Computed values

RbZnO (Immm) by r2SCAN+rVV10 → band gap pressure coefficient -17.1 meV/GPa, calculated volume deformation potential of the band gap aV 0.52 eV, calculated hydrostatic deformation potential of the lowest direct gap (dE/d ln V) 0.50 eV, K 30.2 GPa
columbite-type NiNb₂O₆ by r2SCAN+U → band gap pressure coefficient -18.7 meV/GPa, calculated volume deformation potential of the band gap aV 3.11 eV, d ln μ/d ln V of the magnetic moment μ -0.03, K 166 GPa
OsSbTe (P2₁/c) by r2SCAN → band gap pressure coefficient 13.1 meV/GPa, calculated volume deformation potential of the band gap aV -1.72 eV, calculated hydrostatic deformation potential of the lowest direct gap (dE/d ln V) -2.27 eV, K 131 GPa
Eu₃Sb₅O₁₂ (I4̄3m) by r2SCAN → band gap pressure coefficient 14.7 meV/GPa, calculated volume deformation potential of the band gap aV -0.95 eV, calculated hydrostatic deformation potential of the lowest direct gap (dE/d ln V) -0.97 eV, d ln μ/d ln V of the magnetic moment μ 0.11, K 64.7 GPa
Pb₂V₃O₉ (P1) by r2SCAN+U → band gap pressure coefficient -47.9 meV/GPa, calculated volume deformation potential of the band gap aV 2.78 eV, calculated hydrostatic deformation potential of the lowest direct gap (dE/d ln V) 2.77 eV, d ln μ/d ln V of the magnetic moment μ 0.27, K 58.0 GPa
Sr₂V₂O₇ (C2/m) by r2SCAN → band gap pressure coefficient 11.9 meV/GPa, calculated volume deformation potential of the band gap aV -0.72 eV, K 60.9 GPa
Cr2SeS3 (P3m1) by r2SCAN+rVV10 → band gap pressure coefficient 6.0 meV/GPa, calculated volume deformation potential of the band gap aV -0.19 eV, calculated hydrostatic deformation potential of the lowest direct gap (dE/d ln V) -0.85 eV, d ln μ/d ln V of the magnetic moment μ 0.79, K 31.3 GPa
delta-SrSiO₃ by r2SCAN → band gap pressure coefficient 67.1 meV/GPa, calculated volume deformation potential of the band gap aV -4.78 eV, calculated hydrostatic deformation potential of the lowest direct gap (dE/d ln V) -4.78 eV, K 71.2 GPa; vs lab value: SrSiO3 (Pm-3m): bulk modulus = 211 GPa (diamond-anvil cell P-V data)
LiBiO₂ (Ibam) by r2SCAN+rVV10 → band gap pressure coefficient -47.4 meV/GPa, calculated volume deformation potential of the band gap aV 2.59 eV, calculated hydrostatic deformation potential of the lowest direct gap (dE/d ln V) 2.28 eV, K 54.6 GPa
C₁₂H₁₅ClO₃ (P1̄) by r2SCAN+rVV10 → band gap pressure coefficient -45.8 meV/GPa, calculated volume deformation potential of the band gap aV 0.58 eV, calculated hydrostatic deformation potential of the lowest direct gap (dE/d ln V) 0.43 eV, K 12.7 GPa
Mg₂InNbO₆ (R3) by r2SCAN → band gap pressure coefficient 14.3 meV/GPa, calculated volume deformation potential of the band gap aV -2.34 eV, calculated hydrostatic deformation potential of the lowest direct gap (dE/d ln V) -2.58 eV, K 164 GPa
Ni2In-type CaF2 (P63/mmc) by r2SCAN → band gap pressure coefficient 58.1 meV/GPa, calculated volume deformation potential of the band gap aV -3.84 eV, calculated hydrostatic deformation potential of the lowest direct gap (dE/d ln V) -3.84 eV, K 66.1 GPa; vs lab value: bulk modulus = 118 GPa (Ni2In type)
CaSn₂GeTe₄ (P2/m) by r2SCAN+rVV10 → band gap pressure coefficient -71.7 meV/GPa, calculated volume deformation potential of the band gap aV 3.35 eV, calculated hydrostatic deformation potential of the lowest direct gap (dE/d ln V) 2.77 eV, K 46.7 GPa
CoAuS₂ (R3̄m) by r2SCAN → band gap pressure coefficient -10.7 meV/GPa, calculated volume deformation potential of the band gap aV 1.17 eV, calculated hydrostatic deformation potential of the lowest direct gap (dE/d ln V) -0.37 eV, K 109 GPa
IrP₂O₇ (P1̄) by r2SCAN → band gap pressure coefficient -27.4 meV/GPa, calculated volume deformation potential of the band gap aV 1.57 eV, calculated hydrostatic deformation potential of the lowest direct gap (dE/d ln V) 1.31 eV, d ln μ/d ln V of the magnetic moment μ -0.29, K 57.5 GPa
Te₂Br (Pnma) by r2SCAN+rVV10 → band gap pressure coefficient -168 meV/GPa, calculated volume deformation potential of the band gap aV 3.34 eV, calculated hydrostatic deformation potential of the lowest direct gap (dE/d ln V) 3.29 eV, K 19.9 GPa